Calculated properties

Crystal	Symmetry	System	Theory	Result	measured
CrTi2Zr2N5	R3m	neutral Ti-on-Zr antisite defect (site 2 of 2), calculated in a cell of 40 atoms	HSE	total magnetic moment per cell 7.622 Bohr magnetons; largest atomic spin magnetic moment 2.539 Bohr magnetons	-
Si7C	Pm	Si-site P (site 5 of 7), 1.79% P substitution	GFN1-xTB (tight binding)	electronic density of states near the Fermi level (within about 0.4 eV) 0.190 states/eV per atom	-
Ni5Pt3	R3m	(11-20) surface plane, d_slab = 6.6 Å	GGA-PBEsol	calculated band gap 0.0 eV	-
Al3B4N6As	R3m	B-site Ge (site 1 of 4), 6.25% Ge substitution	r²SCAN	electronic density of states near the Fermi level (within about 0.4 eV) 0.057 states/eV per atom	-
CuWTi2	P4/mmm	-	TASK	electronic density of states near the Fermi level (within about 0.2 eV) 0.863 states/eV per atom; avg. Fermi velocity v_F 3.741 10⁵ m/s	-
Bi3Sn2Au4	C2/m	(110) surface plane, d_slab = 7.9 Å	HSE	calculated band gap 0.0 eV	-
Al2PAs	I-42d	(110) surface plane, d_slab = 5.9 Å	GGA-PBEsol	surface energy 1.0 J m-2	-
TaB	P21/m	-	r²SCAN	mean atomic volume 11 Å^3/atom	TaB (Cmcm): volume = 11.21 Å³/atom (diffraction)